Calculated properties

Task: estimate the DFT-HSE06 result for the (010) surface of Al2Si2O7 in C2/m (8.1 Å film).
Answer: calculated smallest direct gap 6.508 eV

Task: estimate the N12-SX result for the MgH2OCl2(100) surface in Pnma (film thickness 8.8 Å).
Answer: calculated smallest direct gap 6.335 eV

Task: estimate the DFT-HSE06 result for a (110) film of Au4Si (about 8 Å thick, with Cu for the outermost Au).
Answer: calculated smallest direct gap 0.531 eV

Task: estimate the HSE06+D3 result for a sheet of La2SnI2 in P-3m1 (1 layer).
Answer: calculated smallest direct gap 0.785 eV

Task: estimate the DFT-r2SCAN result for ZrTl2Cl4Br2 in C2/m.
Answer: calculated smallest direct gap 3.446 eV

In the lab, bulk VNaO3 (C2/c) shows a band gap of 3.1 eV (powder, 295 K, diffuse reflectance).
Q: What does r²SCAN+D3(BJ) give for the alpha-VNaO3(001) surface (film thickness 11.1 Å)?
A: The calculated smallest direct gap is 3.338 eV.

Task: estimate the DFT-HSE06 result for ZnHgBe2Se4 in Cm.
Answer: calculated smallest direct gap 2.059 eV

Task: estimate the HISS result for Al2Mg2Se3Te2 in P-3m1.
Answer: calculated smallest direct gap 3.383 eV and hole mass (harmonic mean over directions) 0.663 m_e

Task: estimate the N12-SX result for HfRb2Cl6 in R-3.
Answer: calculated smallest direct gap 5.564 eV

Task: estimate the HISS+SOC result for InKTe2 in I4/mcm.
Answer: calculated smallest direct gap 2.314 eV

Q: What does DFT-HSE06 give for SnPdScLi in F-43m?
A: The calculated smallest direct gap is 1.174 eV.

Q: What does GW (G0W0@r²SCAN) give for a 2D sheet of C2N2H5Cl in Cmc21 (1-layer) (remark: doubtful)?
A: The calculated smallest direct gap is 9.941 eV.

Task: estimate the DFT-r2SCAN result for the (001) surface of SrMoO4 in P21/c (7.0 Å film).
Answer: calculated smallest direct gap 4.311 eV

Q: What does DFT-HSE06 give for the GaIn3ScN5(11-20) surface in R3m (film thickness 3.4 Å)?
A: The calculated smallest direct gap is 2.184 eV.

Experimentally, CdI2 (P63mc) has a smallest direct gap of 3.8 eV (at an unstated temperature, by optical reflectivity, on a single crystal).
Task: estimate the DFT (LDA) result for a 2D sheet of CdI2 in P-3m1 (layer count 2).
Answer: calculated smallest direct gap 2.448 eV

Q: What does mBEEF give for Sn2BaTe3 in P-3m1?
A: The calculated smallest direct gap is 0.877 eV.